Simulation summary

In experiments on WCo3 (P63/mmc), the volume is 11.69 Å³/atom (diffraction). Within GGA-PBE, γ′-WCo3 is found to have a mean atomic volume of 12 A^3/atom.

Within EAM (force field), Ti2AlCu in P4/mmm is found to have a c44 of 50.69 GPa, a Poisson's ratio (Voigt–Reuss–Hill average) of 0.355, a v_L (polycrystal) of 5.067 km/s, a shear sound speed (polycrystalline) of 2.399 km/s and an elastic-constant Debye temperature T_D of 318.8 K.

Experiment gives unstrained SrTiO3 (cubic perovskite, Pm-3m) an electronic permittivity of 5.1 (single crystal, ellipsometry) and a refractive index of 2.38 (single crystal, n0). strontium titanate in Amm2, #38 (under uniaxial strain of +1.6% in the [100] direction) was studied in r²SCAN, where its lowest optical phonon frequency at Γ (imaginary shown as negative) equals -167.6 cm-1, its direction-averaged optical dielectric constant equals 5.595 and its directionally averaged long-wavelength refractive index equals 2.365.

rock-salt hafnium carbide (biaxial ε_∥ = +1%, (001) plane) was studied in RPBE, where its lowest optical phonon frequency at Γ (imaginary shown as negative) equals 399.0 cm-1.

Co2SiO4 in Fd-3m (+3% biaxial strain in the (001) plane) was studied in GGA-PBE (remark: doubtful), where its out-of-plane strain ε_⊥ for the (001) orientation equals -2.679 %.

Al4 As1 P1 Sb2 in Pm, #6 was studied in MACE-MPA-0 (machine-learned potential), where its B_0 equals 66 GPa.

Within WC, Li2 Nb1 O6 Sb1 in R-3, #148 is found to have a calculated smallest valence-to-conduction band gap at the same k-point of 3.331 eV.

Se3 Te1 Zn4 in P-43m, #215 was studied in PET-OMat-S (machine-learned potential), where its B_0 equals 51 GPa.

Ba1 Hf1 O6 Sr1 Ti1 in P4/nmm, #129 (-2.25% (001) biaxial strain, out-of-plane dimension fixed) was studied in GGA-PBEsol, where its elastic strain energy equals 20.32 meV per atom and its direction-averaged in-plane stress σ_ip (positive for tension) equals -11.27 GPa.

Within B3LYP, Mo1 S1 Se3 W1 in P3m1, #156 (under uniaxial strain of -1% in the [11-20] direction) is found to have a calculated band gap of 1.7 eV.

O10 Sb1 Ta3 in P4mm, #99 was studied in GGA-PBE, where its ΔE_f equals -2.3 eV/atom.

Within PET-OMAD-S (machine-learned potential), As1 Ga7 Sb6 in R3m, #160 is found to have a Voigt–Reuss–Hill shear modulus of 27.08 GPa, a Young's modulus E in the Hill approximation of 68.80 GPa, a c11 of 91.18 GPa, a c12 of 31.79 GPa, a c13 of 26.23 GPa and a c33 of 98.64 GPa.

YGa2Al3N6 in Cm was studied in DFT-LDA (remark: doubtful: it includes the strain energy of another functional's geometry), where its ΔE_f equals -1.3 eV/atom.

As1 Ga3 P2 in P3m1, #156 (cell parameters taken from In3P2As) was studied in PET-OMAD-S (machine-learned potential), where its Voigt–Reuss–Hill shear modulus equals 32.07 GPa, its Young's modulus E in the Hill approximation equals 65.41 GPa, its c11 equals 67.33 GPa, its c12 equals 1.89 GPa, its c13 equals -1.07 GPa and its c33 equals 70.09 GPa.

Within r²SCAN, Ag2 Cu1 Sn1 in P2_1/m, #11 (biaxial ε_∥ = -1.5%, (010) plane) is found to have a D(E) averaged from about 0.2 eV below to about 0.2 eV above E_F of 0.243 states/eV per atom, an elastic strain energy of 3.160 meV per atom and a direction-averaged in-plane stress σ_ip (positive for tension) of -1.873 GPa.

Ag1 Ta2 in I4/mcm, #140 was studied in EAM (force field), where its lowest optical phonon frequency at Γ (imaginary shown as negative) equals 55.00 cm-1.